Calculated properties

Crystal & Space group & System & measured & Functional & Remark & Result \\
\hline
WMo2 & I4/mmm & (001) surface, 14.1 Å film & - & DFT (PBE) & - & DOS within ~0.2 eV of E_F 0.765 states/eV per atom \\
SnSi₇ & Cmm2 & neutral Cu in an interstitial position, in the tin-rich limit, using a cell of 24 atoms & - & PET-OMat-S (machine-learned potential) & - & E_f 1.08 eV \\
Ga4SnO8 & C2/m & - & - & DFT (PBEsol) & - & a-axis lattice constant 12.16 Å; b 3.104 Å; unit-cell edge length c 9.607 Å \\
InGaAs₂ & R3m & neutral As antisite on the In site (site 2 of 2), 32 atoms per supercell, pure elements as reference & - & DFT (PBE) & doubtful & E_f 1.41 eV \\
MoSiC2 & R3m & - & - & PET-OMAD-S (machine-learned potential) & - & elastic tensor component C44 66.05 GPa \\
Si₂CGe & Pmn2₁ & (100) face, 6.7 Å thin film & - & r2SCAN meta-GGA & doubtful: it includes the strain energy of another functional's geometry & E_surf 1.25 J/m^2 \\
W₃MoTe₈ & Pm & - & - & PBE+D3(BJ) & - & mean bond length at the Te site for 3-fold coordination 2.761 Å \\
CdZnTe₂ & Cm & (010) face, 6.6 Å thin film & - & DFT (PBE) & - & ionisation energy 5.22 eV \\
ZrGe2Si3N8 & Pm & neutral N vacancy (site 7 of 8), 42-atom cell, from the pure elements & - & MACE-MPA-0 (machine-learned potential) & - & E_f 2.59 eV \\
Mg3P2 & P-3m1 & - & Mg3P2 (Ia-3): formation enthalpy = -464.6 kJ/mol, or -0.9631 eV/atom (298 K, relative to white phosphorus) & PET-OMat-S (machine-learned potential) & - & formation energy per atom -0.65 eV/atom \\
stishovite (SiO2) & P42/mnm & (110) surface, 8.9 Å film & - & DFT (PBEsol) & - & nearest-neighbor distance averaged over all atoms 1.736 Å; z_max − z_min of the slab's atomic positions 8.268 Å; closest atom–atom distance 1.677 Å \\
rock-salt SnTe & Fm-3m & (001) surface, 12.5 Å film & - & LDA+SOC & - & ionisation energy 4.19 eV \\
Ti₈C₃N & C222 & - & - & DFT (PBEsol) & - & average volume per atom 12.8 Å3/atom \\
Ga₃Al₄As₄Sb₃ & Cm & - & - & DFT (PBEsol) & - & a-axis lattice constant 7.186 Å; b 4.149 Å; unit-cell edge length c 23.88 Å \\
Al₂InB₃SbAs₅ & Cm & - & - & PET-OMat-S (machine-learned potential) & - & formation energy per atom 0.09 eV/atom \\
MgZn₃O₄ & P3m1 & (11-20) face, 4.9 Å thin film & - & PBE+D3 & doubtful: it includes the strain energy of another functional's geometry & E_surf 1.35 J/m^2 \\
α-cesium chloride & - & - & static permittivity = 7.2 & DFT (PBEsol) & - & static relative permittivity 8.4 \\
HfZrS₄ & I-4m2 & (100) face, 7.6 Å thin film & - & DFT (PBEsol) & - & electron affinity χ 5.04 eV \\
Pt₂NiCd & C2/m & (010) face, 4.1 Å thin film & - & r2SCAN meta-GGA & doubtful: it includes the strain energy of another functional's geometry & E_surf 1.76 J/m^2 \\
cobalt & Fm-3m & (110) face, 4.9 Å thin film & Co (Fm-3m): mean surface energy = 2.282 J/m² (high temperature, near melting point) & DFT (PBEsol) & doubtful: it includes the strain energy of another functional's geometry & E_surf 3.46 J/m^2 \\
barium antimonate & P-31m & (11-20) face, 10.8 Å thin film & - & DFT (PBE) & - & nearest-neighbor distance averaged over all atoms 2.053 Å; z_max − z_min of the slab's atomic positions 10.25 Å; closest atom–atom distance 1.862 Å \\
AgAl & P-6m2 & - & AgAl (R-3m): volume = 17.18 Å³/atom (diffraction) & PET-MAD-S 1.6 (machine-learned potential) & - & average volume per atom 16.5 Å3/atom \\
WMoS₂O₂ & - & freestanding sheet & - & TPSS & - & ionisation energy 5.56 eV \\
TiNbSi₄ & F222 & (110) face, 6.3 Å thin film & - & r²SCAN+rVV10 & - & vacuum work function 4.26 eV \\
VNb₂CN₂ & P-6m2 & Bi-for-vanadium substitution, 1/4 substitution & - & r2SCAN meta-GGA & - & substitution energy E_sub 7.40 eV \\
Cu2SnS3 & Cc & (010) surface, 5.7 Å film & - & DFT (PBEsol) & - & E_surf 0.49 J/m^2 \\
boron nitride & P-6m2 & freestanding sheet, 1-layer-thick film & - & rVV10 & - & energy of cleavage 0.40 J/m^2 \\
HfSiO4 & I41/amd & neutral Si-on-Hf antisite, 36-atom cell & undoped HfSiO4 (amorphous): band gap = 6.0 eV & HSE06+D3(BJ)-ATM & - & theoretical maximum bandgap in the neighbourhood of the Fermi energy 4.950 eV; theoretical E_gap (HOMO-LUMO) 4.950 eV \\
rock-salt YN & Fm-3m & P substituting for N, 1 in 16 & - & DFT (PBE) & - & theoretical E_gap (HOMO-LUMO) 0.047 eV \\
C15 TaV2 & Fd-3m & - & - & r2SCAN meta-GGA & - & DOS within ~0.4 eV of E_F 1.384 states/eV per atom \\
WMoTe₄ & C2/m & freestanding sheet, 1-layer-thick film & - & r2SCAN meta-GGA & - & electron affinity χ 3.70 eV \\
lithium disilicate & P2 & - & - & DFT (PBE) & - & a-axis lattice constant 5.878 Å; b 4.843 Å; unit-cell edge length c 7.949 Å \\